DFT results

Q: What does LAK give for CaHgO<sub>2</sub> (P6<sub>3</sub>/mmc)?
A: The volume is 17.8 Å³/atom.

Q: What does WC give for rocksalt ZnS?
A: The volume is 15.8 Å³/atom.
In experiments on ZnS (10-layer polytype, P63mc), the volume is 19.76 Å³/atom (diffraction).

Task: estimate the GGA-PBEsol result for AuInGeO<sub>4</sub> (I-4) (remark: doubtful).
Answer: lattice constant c 6.396 Å

Q: What does rVV10 give for TeOBr2I2 (C2/m)?
A: The formation energy is -0.54 eV/atom.